{"compound": "NiIn6Bi2", "space_group": "P31m", "system": "neutral Bi interstitial, 27-atom cell", "method": "AM05", "remark": "doubtful: the cell, or its vacuum, may be too small for this result", "N(E) within ~0.4 eV of EF [states/eV per atom]": 0.453}
{"compound": "CoBaSi2", "space_group": "Pmmn", "system": "(100) face, 7.7 Å film", "method": "r²SCAN", "N(E) within ~0.2 eV of EF [states/eV per atom]": 0.825}
{"compound": "InCuSiTe4", "space_group": "I-4", "system": "Se substituting for Te (SeTe), 1 in 20", "method": "HSE", "computed largest spacing between adjacent energy levels near the Fermi level [eV]": 1.873, "computed energy separation between the highest filled and lowest empty states [eV]": 1.873}
{"compound": "CaBa5", "space_group": "P-62m", "system": "(10-10) face, 19.1 Å film", "method": "r²SCAN", "remark": "doubtful: the cells may differ in a second way, such as a distortion that only some of them made, so their differences needn't come from the stated change", "average distance from each atom to its closest neighbor [Å]": 4.312, "slab thickness d between the centres of the outermost atoms [Å]": 18.41, "shortest interatomic distance [Å]": 4.256}
{"compound": "Pt4Ca3Si2", "space_group": "C2/m", "method": "r²SCAN", "N(E) within ~0.4 eV of EF [states/eV per atom]": 0.454}
{"compound": "NbNiP2", "space_group": "P6_3/mmc", "method": "HSE12", "computed E_gap [eV]": 0.00}
{"compound": "LaIrSn3", "space_group": "I4mm", "system": "(100) surface, 9.5 Å film", "method": "HSE12s", "computed E_gap [eV]": 0.00}
{"compound": "Sb3AsS6", "space_group": "Pmc2_1", "system": "freestanding sheet, 1 layer", "method": "rev-vdW-DF2", "remark": "doubtful", "ionization energy [eV]": 5.89}
{"compound": "Fr2AsCl5", "space_group": "I4mm", "method": "HISS", "computed largest spacing between adjacent energy levels near the Fermi level [eV]": 4.587, "computed energy separation between the highest filled and lowest empty states [eV]": 4.587}
{"compound": "In4TeSe2S", "system": "sheet", "method": "GGA-PBEsol", "formation enthalpy [eV per atom]": -0.42}
{"compound": "NiCo2Rb2S4", "space_group": "Fmmm", "method": "HSE", "computed E_gap [eV]": 1.99}
{"compound": "ZrPbK2Te4", "space_group": "P2/m", "system": "Lu substituting for Zr (LuZr), 1 in 4", "method": "r2SCAN+rVV10", "remark": "doubtful", "substitutional energy [eV]": -0.77}
{"compound": "Bi4Ni4Zr2Hf", "space_group": "Fmm2", "system": "neutral Bi vacancy (VBi) (8-fold site), 33-atom cell", "method": "GGA-PBEsol", "remark": "doubtful: the moment doesn't fit the electron count, so bands are partly filled on this k-mesh", "total magnetization of the cell [Bohr magnetons]": 0.557, "largest local magnetic moment (spin contribution) [Bohr magnetons]": 0.056}
{"compound": "Ga8RuZr2", "space_group": "P4/mmm", "system": "In substituting for Ga (InGa) (site 2 of 3), 1 in 32", "method": "GGA-PBEsol", "substitutional energy [eV]": 0.44}
{"compound": "Nb2ScSi2", "space_group": "P4/mbm", "system": "(100) face, 6.9 Å film", "method": "HSE", "remark": "doubtful: it includes the strain energy of another functional's geometry", "surface energy [J m-2]": 2.74}
{"compound": "In2La6N", "system": "(111)-oriented film, about 12 Å thick (on the ordered crystal's own axes)", "method": "HSE", "N(E) within ~0.2 eV of EF [states/eV per atom]": 0.817}
{"compound": "lithium niobite (LiNbO2)", "space_group": "R3m", "system": "(11-20) face, 8.7 Å film", "method": "HSE", "computed minimum vertical band gap [eV]": 0.999}
{"compound": "CaK2Br4", "space_group": "C2/m", "system": "(100) face, 6.1 Å film", "method": "HSE", "average distance from each atom to its closest neighbor [Å]": 3.006, "slab thickness d between the centres of the outermost atoms [Å]": 3.776, "shortest interatomic distance [Å]": 2.928}
{"compound": "BiAlMg2O6", "space_group": "R3", "system": "Ti substituting for Al (TiAl), 1 in 4", "method": "BEEF-vdW", "computed energy separation between the highest filled and lowest empty states [eV]": 0.000}
{"compound": "hexagonal tungsten(VI) oxide", "space_group": "P6/mmm", "system": "Hf substituting for W (HfW), 16.7% Hf", "method": "DSH", "remark": "doubtful: the moment doesn't fit the electron count, so bands are partly filled on this k-mesh", "computed largest spacing between adjacent energy levels near the Fermi level [eV]": 1.168, "computed energy separation between the highest filled and lowest empty states [eV]": 0.000, "total magnetization of the cell [Bohr magnetons]": 0.998, "largest local magnetic moment (spin contribution) [Bohr magnetons]": 0.272, "expt.": "WO3 (P6/mmm): band gap 2.81 eV (nanostructure, UV-vis diffuse reflectance)"}
{"compound": "Au5Pd6Fe", "space_group": "Cmmm", "system": "(010) face, 6.0 Å film", "method": "EAM (force field)", "surface energy [J m-2]": 1.34}
{"compound": "Zn3S2Te", "space_group": "P6_3mc", "system": "(10-10) face, 6.8 Å film", "method": "r²SCAN", "electron affinity (EA) [eV]": 3.83}
{"compound": "Zr3GeO8", "space_group": "I-42m", "method": "DD-RSH-CAM", "computed largest spacing between adjacent energy levels near the Fermi level [eV]": 6.741, "computed energy separation between the highest filled and lowest empty states [eV]": 6.741}
{"compound": "Co7Rh6Ir", "space_group": "P3m1", "method": "OFR2", "remark": "doubtful: it includes the strain energy of another functional's geometry", "formation enthalpy [eV per atom]": 0.07}